Simulation summary

- Zn2PI (space group P3m1, #156): GW (G0W0@PBE) calculated band gap 1.69 eV
- V2S2SeTe (space group P3m1, #156), lattice fixed to that of Mo2S2SeTe: GGA-PBE net magnetic moment μ 0.30 μB per atom
- ScMn6Sn3Si3 (space group P-6m2), +2.4% biaxial strain in the (0001) plane: GGA-PBEsol strain perpendicular to the (0001) plane -1.685 %
- Sc3InN4 (space group C2/m): GGA-PBEsol lowest optical-branch frequency at the BZ center (negative for an imaginary mode) 135.3 1/cm
- HfNb3O8 (space group Immm, #71), -0.8% (001) biaxial strain: GGA-PBEsol volume per atom 11.7 A^3/atom
- L12 Mg3In: WC density of electronic states g(E) within roughly 0.2 eV on either side of the Fermi level 0.400 states/eV per atom, average vF 10.48 10⁵ m/s
- hexagonal delafossite ScCuO2, -2.4% (10-10) biaxial strain: B3LYP calculated Eg (direct) 4.128 eV [experiment: unstrained ScCuO2 (3-layer polytype, R-3m): optical gap 3.88 eV (powder, UV-vis absorption spectra)]
- RuMg (space group P4/mmm, #123): r²SCAN lowest optical-branch frequency at the BZ center (negative for an imaginary mode) 203.3 1/cm